First-principles data

SevenNet-0 (machine-learned potential) run on B₃N₂P in Imm2 (remark: doubtful: it relaxed to a cell whose proportions differ from the given one's by over 8%) finished: cell volume per atom = 7.5 Å^3/atom
EAM (force field) run on Au2Pb in Fd-3m, +1.2% biaxial strain in the (110) plane finished: cell volume per atom = 21.3 Å^3/atom [lab value: unstrained Au2Pb (Fd-3m): volume 20.75 Å³/atom (diffraction)]
SevenNet-0 (machine-learned potential) run on Zr₂SnPbO₆ in R3m finished: cell volume per atom = 15.3 Å^3/atom
MACE-MPA-0 (machine-learned potential) run on Zn₄Cd₂S₃Te₃ in Cm, (001)-plane biaxial strain: +3% finished: cell volume per atom = 27.4 Å^3/atom